Simulation summary

The (100) surface plane of magnesium zinc oxide (MgZnO2) (space group Pmma) (6.4 Å thick) was studied in r2SCAN+D4, where its calculated smallest direct gap equals 2.925 eV. Experimentally, MgZnO2 (alloy, P63mc) has a band gap of 4.5 eV (film).
4Hb-tantalum disulfide was studied in r2SCAN+rVV10, where its lattice constant a equals 3.344 Å and its lattice constant c equals 23.92 Å. Experiment gives TaS2 (P63/mmc) a = 3.332, c = 23.62 Å (4Hb).